Formula & Space group & Case & Method & Cell volume per atom [Å³ per atom] & experiment \\
\hline
Co2Fe9Ni & P4/mmm & - & EAM (force field) & 12 & - \\
La5Pb3Zn & P63/mcm & (0001) plane strained biaxially by +0.8% & r²SCAN & 33 & - \\
SrTa2O6 & P-31m & -1.2% biaxial strain in the (10-10) plane & HSE & 14 & unstrained SrTa2O6 (Pnma): volume = 13.12 Å³/atom (diffraction) \\
InPd2Y2 & P4/mbm & - & HSE & 22 & - \\
Cu2Pd3 & R-3m & - & EAM (force field) & 14 & - \\
Al5CuMn2 & Amm2 & - & GGA-PBEsol & 14 & - \\
CO2 & Pbcn & under 1.5 GPa pressure & rVV10 & 13 & CO2 (Pa-3) at ambient pressure: volume = 14.82 Å³/atom (150 K, diffraction) \\
Au2CoNiSn8 & Fmmm & - & r²SCAN & 22 & - \\
hexagonal Mn3Sn & P63/mmc & under 2 GPa pressure & HSE & 18 & Mn3Sn (P63/mmc) at ambient pressure: volume = 15.77 Å³/atom (diffraction) \\
chalcopyrite AgAlS2 & - & (100) plane strained biaxially by -2% & BEEF-vdW & 22 & unstrained AgAlS2 (I-42d): volume = 20.80 Å³/atom (diffraction) \\
AlGa & R-3m & - & OFR2 & 16 & - \\
K2AgMnBr6 & C2/m & no spin & r²SCAN & 28 & - \\